Simulation summary

crystal  space group  case  theory  result  measured
cubic CsH  Pm-3m  -  DFT-HSE06  computed band-gap energy 3.65 eV  CsH (Fm-3m): band gap 4.4 eV (at zero pressure)
triclinic LiSi8BO18  P1  -  DFT-r2SCAN  crystal density 1.66 g cm⁻³; decomposition energy ΔEd (compound minus competing phases) 62 meV atom⁻¹; E_coh 6.33 eV/atom  -
MgAs4  P41212  interstitial H  the study of a defect (r2SCAN, against HSE06's band edges)  formation energy of the defect with the Fermi level at mid-gap, under growth conditions that favour it 1.56 eV  -
LaRh3B2  C2/m  -  DFT-r2SCAN  mean atomic volume 14.5 Å3/atom  LaRh3B2 (P6/mmm): volume 13.63 Å³/atom (diffraction)